WMoSe4, sheet, -2% biaxial strain in its plane
functional: SCAN
hole mass (harmonic mean over directions): 0.535 m_e

ordered Mg<sub>0.5</sub>Cd<sub>0.5</sub>SnO<sub>3</sub> (R3), +2% (0001) biaxial strain
functional: PBE
strain normal to the (0001) plane: -1.590 %

HfNb<sub>2</sub>WN<sub>4</sub> (Pmm2), (001) plane strained biaxially by +1.5%, remaining dimensions unchanged
functional: PET-MAD-S 1.6 (machine-learned potential)
energy relative to the unstrained cell: 8.944 meV/atom
mean in-plane stress, positive in tension: 8.487 GPa

La2Mn2Ni (Cmce)
functional: PBE
volume: 21 Å³ per atom

CaMgCd<sub>2</sub>Cl<sub>8</sub> (P2/m), [010]–[100] shear strain: +2.25%
functional: optB88-vdW
remark: doubtful
hole mass (harmonic mean over directions): 1.361 m_e

MoTa<sub>2</sub>VO<sub>8</sub> (Cm), -0.5% (001) biaxial strain
functional: PET-OMat-S (machine-learned potential)
energy relative to the unstrained cell: 0.667 meV/atom
mean in-plane stress, positive in tension: -1.563 GPa

rutile VO<sub>2</sub>, +2.25% (110) biaxial strain
functional: PBEsol
lattice constant a: 4.572 Å
lattice constant c: 2.870 Å
density: 4.593 g/cm³
mean distance to the nearest neighbour: 1.923 Å
shortest distance from V to its first shell of neighbours: 1.915 Å
longest distance from V to its first shell of neighbours: 1.978 Å
experiment: unstrained VO2 (rutile, P42/mnm): a = 4.555, c = 2.851 Å; unstrained VO2 (tetragonal, P42/mnm): density = 4.65 g/cm³ (theoretical density)

MnFePtNi9 (P4mm)
functional: r²SCAN
density of states within about 0.4 eV of the Fermi level: 0.810 states/eV per atom
spin polarisation near the Fermi level: -57.73 %
largest spin moment on one atom: 3.606 μB

Ta<sub>6</sub>CN<sub>2</sub> (P-31c)
functional: PET-OMat-S (machine-learned potential)
bulk modulus: 283 GPa

Er<sub>2</sub>CuAl<sub>3</sub> (R-3m), -1.6% uniaxial strain parallel to [0001]
functional: LDA
mean transverse strain: 0.349 %

beta-Sn<sub>3</sub>N<sub>4</sub>
functional: PET-OMAD-S (machine-learned potential)
remark: without LO-TO splitting
highest zone-center phonon frequency: 755 cm⁻¹

MgZrO3 (P4mm)
functional: MACE-MPA-0+D3(BJ) (machine-learned potential)
volume: 15 Å³ per atom

ordered PbZr<sub>0.5</sub>Hf<sub>0.5</sub>O<sub>3</sub> (R3m)
functional: PBE
static dielectric constant: 51

InGaO3 (R3c), +1.5% biaxial strain in the (0001) plane
functional: AM05
mean electron effective mass: 0.15 electron masses

orthorhombic IrSi
functional: r²SCAN
volume: 14 Å³ per atom
experiment: volume = 13.99 Å³/atom (diffraction)

HfNb<sub>3</sub>N<sub>4</sub> (Pm-3m)
functional: SevenNet-l3i5 (machine-learned potential)
volume: 11 Å³ per atom

CdIn2Se2Te2 (C2), -1.5% uniaxial strain along [100]
functional: PBEsol+D3(BJ)
volume: 30 Å³ per atom

C15 ZrV<sub>2</sub>, -2.4% (001) biaxial strain
functional: PBEsol
lowest optical phonon at the zone centre (negative if imaginary): 100.5 cm⁻¹

InAl2GaS6 (R3), +3.6% biaxial strain in the (11-20) plane, other dimensions held
functional: revPBE
mean electron effective mass: 0.13 electron masses

fcc Au, P = 6 GPa
functional: PBE
density of states within about 0.2 eV of the Fermi level: 0.267 states/eV per atom
mean Fermi velocity: 14.06 10⁵ m/s

CuInSn (Cm)
functional: SevenNet-l3i5 (machine-learned potential)
remark: doubtful
volume: 22 Å³ per atom

ordered Sn<sub>0.125</sub>Ge<sub>0.875</sub> (Amm2)
functional: PBE
density of states within about 0.2 eV of the Fermi level: 0.044 states/eV per atom

AlTaO<sub>4</sub> (Cmmm)
functional: GW (G0W0@PBE)
theoretical smallest direct gap: 3.542 eV

SnP<sub>3</sub> (R-3m)
functional: WC
density of states within about 0.2 eV of the Fermi level: 0.239 states/eV per atom

Cd3SSe2 (I-4m2)
functional: r²SCAN
remark: without LO-TO splitting
highest zone-center phonon frequency: 258 cm⁻¹

rock-salt LiCl (Fm-3m), -1% (110) biaxial strain
functional: PBEsol
density: 2.204 g/cm³
mean distance to the nearest neighbour: 2.505 Å
shortest distance from Li to its first shell of neighbours: 2.505 Å
longest distance from Li to its first shell of neighbours: 2.525 Å
strain normal to the (110) plane: 0.581 %
experiment: unstrained LiCl (Fm-3m): density = 2.1 g/cm³ (given as relative density)

MgZn6O7 (Imm2), +3% biaxial strain in the (001) plane
functional: PBE+D3(BJ)
hole mass (harmonic mean over directions): 0.515 m_e
energy relative to the unstrained cell: 4.208 meV/atom
mean in-plane stress, positive in tension: 1.512 GPa

SnSrTi<sub>2</sub>O<sub>6</sub> (P4mm)
functional: PBE+U
remark: doubtful
mean electron effective mass: 0.79 electron masses

TiTaCo<sub>2</sub>Al<sub>8</sub> (Imm2)
functional: PBEsol
volume: 14 Å³ per atom

HfSi<sub>4</sub>C<sub>3</sub>Ge<sub>2</sub> (I-4m2), -3% uniaxial strain parallel to [001]
functional: PBEsol
volume: 15 Å³ per atom

AlSbP<sub>2</sub>Br<sub>2</sub> (P2/m), P = 1 GPa
functional: LAK
density of states within about 0.2 eV of the Fermi level: 0.196 states/eV per atom

ordered AlAs<sub>0.75</sub>Sb<sub>0.25</sub> (R3m), +1% (0001) biaxial strain
functional: PBE
theoretical band gap: 0.6 eV